Computed values

| compound | symmetry | case | experiment | method | remark | highest phonon wavenumber at q = 0 (without LO–TO splitting) [cm^-1] |
|---|---|---|---|---|---|---|
| Nb3Ta2P5 | P-6m2 | - | - | PET-OMat-S (machine-learned potential) | without LO-TO splitting | 401 |
| cubic barium tin oxide | - | -1% [111] uniaxial strain | BaSnO3 (cubic perovskite, Pm-3m): highest zone-centre phonon = 723 cm⁻¹ (single crystal, LO3 mode, flux-grown, far-IR spectroscopy) | rigid-ion Morse (force field) | without LO-TO splitting | 676 |
| AgInTe2 | P-4m2 | - | AgInTe2 (I-42d): highest zone-centre phonon = 168 cm⁻¹ (far-infrared reflectivity) | rev-vdW-DF2 | without LO-TO splitting | 166 |
| SnPbGe2 | R3m | - | - | SevenNet-l3i5 (machine-learned potential) | without LO-TO splitting | 206 |
| h-BN | P63/mmc | -1.5% biaxial strain in the (0001) plane | unstrained BN (hexagonal, AA' stacking, P63/mmc): highest zone-centre phonon = 1366 cm⁻¹ (Raman spectroscopy) | rev-vdW-DF2 | without LO-TO splitting | 1430 |
| defect chalcopyrite cadmium indium telluride | I-4 | lattice fixed to that of CdGa2Te4 | unstrained CdIn2Te4 (I-42m): highest zone-centre phonon = 169 cm⁻¹ (infrared reflectivity) | GGA-PBE | without LO-TO splitting | 179 |
| CdHg2SeTe2 | P3m1 | +3.6% shear strain between [1-100] and [11-20] | - | PET-OMAD-S+D3(BJ) (machine-learned potential) | without LO-TO splitting | 168 |
| potassium metaarsenite | R-3m | - | - | GGA-PBEsol | without LO-TO splitting | 439 |
| Ta5HfC6 | P-3m1 | - | - | PET-OMAD-S (machine-learned potential) | without LO-TO splitting | 700 |
| LiNaC2 | Imm2 | (010) biaxial strain, ε = +3% | - | PET-OMAD-S (machine-learned potential) | without LO-TO splitting | 1870 |
| 2H-tungsten(IV) selenide | - | (0001) biaxial strain, ε = -3.6% | unstrained WSe2 (P63/mmc): highest zone-centre phonon = 310 cm⁻¹ (resonant Raman scattering) | LDA | without LO-TO splitting | 319 |
| titanium orthosilicate | F-43m | - | - | GGA-PBE | without LO-TO splitting | 1054 |
| HfSr2SiO6 | Fm-3m | - | - | GGA-PBEsol | without LO-TO splitting | 851 |
| NaSn3 | Pm-3m | +1.2% uniaxial strain along [001] | - | GGA-PBEsol | without LO-TO splitting | 172 |
| CoRu2W | P4/mmm | - | - | GGA-PBEsol | without LO-TO splitting | 216 |
| WHf4C5 | R-3m | - | - | MACE-MPA-0 (machine-learned potential) | without LO-TO splitting | 685 |
| hafnium nitride bromide | Pmmn | external pressure of 6 GPa | - | PBE+D3(BJ) | without LO-TO splitting | 714 |
| NbInC2 | P6_3mc | - | - | GGA-PBEsol | without LO-TO splitting | 834 |
| KLiSe | P4/nmm | +1.6% uniaxial strain along [100] | - | PBE+D4 | without LO-TO splitting | 365 |
| FeMnSb2O6 | Cm | - | - | MACE-MPA-0 (machine-learned potential) | doubtful: it relaxed to a cell whose proportions differ from the given one's by over 8%; without LO-TO splitting | 602 |
| SnSi2Ge3 | I-4m2 | +1.5% biaxial strain in the (001) plane | - | GGA-PBEsol | without LO-TO splitting | 367 |
| SiSn | Fmmm | - | - | rSCAN | without LO-TO splitting | 425 |
| wurtzite boron monophosphide | P6_3mc | - | BP (zinc blende, F-43m): highest zone-centre phonon = 794 cm⁻¹ (300 K, Raman scattering) | BLYP | without LO-TO splitting | 771 |
| Cd2SSe | P-4m2 | (001) biaxial strain, ε = +3% | - | GGA-PBEsol | without LO-TO splitting | 249 |